According to MACE-MPA-0 (machine-learned potential), HgBa2CuO4 in P4/mmm (-3% biaxial strain in the (001) plane) has a lowest zone-centre optic mode frequency (negative when imaginary) of 54.19 cm⁻¹. According to MACE-MPA-0 (machine-learned potential), NiV2 in Fm-3m, No. 225 has an E_f of 0.45 eV per atom. At the PBE0@PBE level, LuF3 in P-3m1 shows a computed E_gap of 10.77 eV. At the rev-vdW-DF2 level, TaWAl in P-6m2, No. 187 shows an average volume per atom of 16.7 Å3/atom. According to PBE, BVO in Cmmm, No. 65 has a theoretical density of 6.824 g/cm^3, an average nearest-neighbor distance of 1.961 angstrom, a cell parameter a of 7.040 angstrom, a b-axis lattice constant of 7.133 angstrom, a unit cell dimension c of 3.139 angstrom and a ⟨d⟩ from the V site to its 6 NNs of 1.935 angstrom. As measured, BiVO4 (pucherite, Pbcn) has a density of 6.57 g/cm³. At the MACE-MPA-0+D3(BJ) (machine-learned potential) level, Mg2CdSn5O8 in Pm, No. 6 shows a lowest zone-centre optic mode frequency (negative when imaginary) of 13.80 cm⁻¹. At the HSE06@PBE level, ordered ZnSn0.5Ge0.5O3 in R3, No. 146 (+1.6% biaxial strain in the (0001) plane, other dimensions held) shows a computed direct gap Eg,dir of 2.946 eV. According to PBEsol, cobalt digermanide in Cmce, No. 64 (-0.5% biaxial strain in the (001) plane) has a mean density of states in a window of roughly ±0.4 eV centred on EF of 0.405 states/eV per atom, a strain energy of 0.677 meV/atom and a mean in-plane stress σ∥ (positive = tensile) of -1.449 GPa. According to LDA+U, NiAs2O6 in P-31m (+1% biaxial strain in the (0001) plane) has a maximum site-projected spin moment of 1.815 Bohr magnetons. Measurements on unstrained NiAs2O6 (P-31m) find an ordered moment of 2.11 μB (for Ni). At the PBEsol level, Li2Zn3Te4 in P-43m, No. 215 (-0.8% biaxial strain in the (111) plane) shows a computed direct gap Eg,dir of 1.379 eV. According to PBE+U, Tl2VI6O18 in P-1, No. 2 has an E_f of -1.06 eV per atom. According to PBE, ordered Ta0.5Nb0.5O2 in P2_1/c, No. 14 has a mean density of states in a window of roughly ±0.4 eV centred on EF of 0.453 states/eV per atom. According to r²SCAN, ordered Sn0.125Si0.875 in P-43m, No. 215 has a ν_VRH of 0.219, a Vickers hardness (empirical model) of 9.088 GPa, a longitudinal wave velocity of the polycrystalline aggregate of 7.448 km s⁻¹, a shear sound speed (polycrystalline) of 4.466 km s⁻¹ and a Debye temperature derived from elastic moduli of 527.5 K. At the PBE0 level, Sn3SeTe2 in P-3m1, No. 164 (remark: doubtful: the run may have ended in a false, metastable or unconverged electronic or spin state) shows a computed E_gap of 0.27 eV. At the r²SCAN level, In6GaSb7 in R3m, No. 160 (remark: doubtful: it includes the strain energy of another functional's geometry) shows an E_f of -0.23 eV per atom. At the PBE level, Li5PO in F-43m, No. 216 shows an average volume per atom of 14.9 Å3/atom. At the rigid-ion Morse (force field) level, ordered Mg0.25Zn0.75O in Pmm2, No. 25 (-0.8% uniaxial strain along [100]) shows a strain energy of 0.231 meV/atom and an axial stress under uniaxial loading (tensile positive) of -0.796 GPa. At the PET-MAD-S 1.6 (machine-learned potential) level, GeBiSbSe4 in I-4m2, No. 119 shows an E_f of -0.17 eV per atom. According to PBE, TiCoAl2 in Fm-3m, No. 225 (remark: without LO-TO splitting) has a highest optical phonon frequency at Γ of 349 cm⁻¹. At the MACE-MPA-0 (machine-learned potential) level, Ba3HfTi2O9 in Cmm2, No. 35 shows an E_f of -3.33 eV per atom. According to PBE, Ba3TaTi2O9 in P4/mmm, No. 123 (+3% uniaxial strain along [110]) has an average volume per atom of 13.8 Å3/atom. According to PBE, PbTi2ZrO6 in R32, No. 155 has an E_f of -2.50 eV per atom. According to GFN1-xTB (tight binding), 2H-WS2 in P63/mmc (remark: doubtful: it relaxed to a cell whose proportions differ from the given one's by over 8%) has a G_VRH of 36.84 GPa, a Young's modulus E in the Hill approximation of 92.55 GPa, an elastic tensor component C11 of 204.6 GPa, an elastic tensor component C12 of 40.02 GPa and an elastic tensor component C13 of 15.19 GPa. Experiment gives WS2 (P63/mmc) a Young's modulus of 302.4 GPa (monolayer). According to HSE06@PBE, ordered Si0.5Ge2.5N4 in Pm, No. 6 (+1.5% biaxial strain in the (001) plane) has a computed E_gap of 3.90 eV.